DFT results

ordered Sn0.5Ge0.5 (space group C2/m, #12) / SG4 / calculated VBM–CBM gap 0.00 eV
HfTi2Ga2(100) slab (space group P4/mbm, #127), 7.2 Å film / SG4 / calculated VBM–CBM gap 0.00 eV
SrCo2Sb2(101) slab (space group I4/mmm, #139), 8.0 Å film / HISS / calculated VBM–CBM gap 0.00 eV
Ti2NbSb, (110)-oriented slab, about 10 Å thick (on the ordered crystal's own axes), with P for the outermost Sb / HSEsol / calculated VBM–CBM gap 0.00 eV
TiTaMoRh (space group F-43m), (110) surface, 11.1 Å film / r2SCAN / calculated VBM–CBM gap 0.00 eV
BaAu2P4 (space group Fddd), (100) surface, 4.9 Å film / HSE06 / calculated VBM–CBM gap 0.47 eV
Ca4PbTe5 (space group I4/mmm) / HSE12 / calculated VBM–CBM gap 1.87 eV
Fe3Si4(010) slab (space group C2/m, #12), 7.2 Å film / HSE06 / calculated VBM–CBM gap 0.00 eV
RaMnSbF (space group P4/nmm), (101) surface, 8.2 Å film / HSE06 (remark: not the ground state) / calculated VBM–CBM gap 0.00 eV
SrGaP2O8 (space group C2/m, #12) / r2SCAN / calculated VBM–CBM gap 0.00 eV
Sc4FeRuPd2 (space group P4/mmm, #123) / SCAN / calculated VBM–CBM gap 0.00 eV
ZrCuSn(11-20) slab (space group P-6m2, #187), 4.4 Å film / HSE06 / calculated VBM–CBM gap 0.00 eV
LaY3LuP5 (space group Cm, #8) / TM / calculated VBM–CBM gap 0.00 eV
SrLa2Cu6, (10-10)-oriented slab, about 13 Å thick ({11-20} on the underlying hexagonal axes), with Ag for the outermost Cu / HSE06 / calculated VBM–CBM gap 0.00 eV
NbV2W3Mo6 (space group Cmmm) / MS-PBEl / calculated VBM–CBM gap 0.00 eV
Ga2Ge2O7 (space group C2/m), (010) surface, 4.3 Å film / PBEsol / calculated VBM–CBM gap 2.22 eV
MgRh2Si(001) slab (space group Cmcm, #63), 17.5 Å film / HSE06 / calculated VBM–CBM gap 0.00 eV
LiSrBi(100) slab (space group Pnma, #62), 4.0 Å film / HSE06 (remark: doubtful: the cells may differ in a second way, such as a distortion that only some of them made, so their differences needn't come from the stated change) / calculated VBM–CBM gap 1.22 eV
Y2PdGe2 (space group P4/mbm, #127) / BLYP / calculated VBM–CBM gap 0.00 eV
CaAuInGa(110) slab (space group C2/m, #12), 8.2 Å film / HSEsol+SOC / calculated VBM–CBM gap 0.00 eV
Ba2PdO3 (space group Immm, #71) / HSE06 / calculated VBM–CBM gap 1.69 eV
LiAg3Ru2O6 (space group C2/m), (010) surface, 4.4 Å film / HSE06 / calculated VBM–CBM gap 0.55 eV [observed: bulk LiAg3Ru2O6 (C2/m): band gap = 0.1 eV (powder, optical conductivity)]
PoBiBr (space group P3m1, #156), nanosheet, 3 layers / r²SCAN+D3(BJ) / calculated VBM–CBM gap 0.00 eV
GdPd2SiGe (space group Cmcm, #63) / HISS / calculated VBM–CBM gap 0.00 eV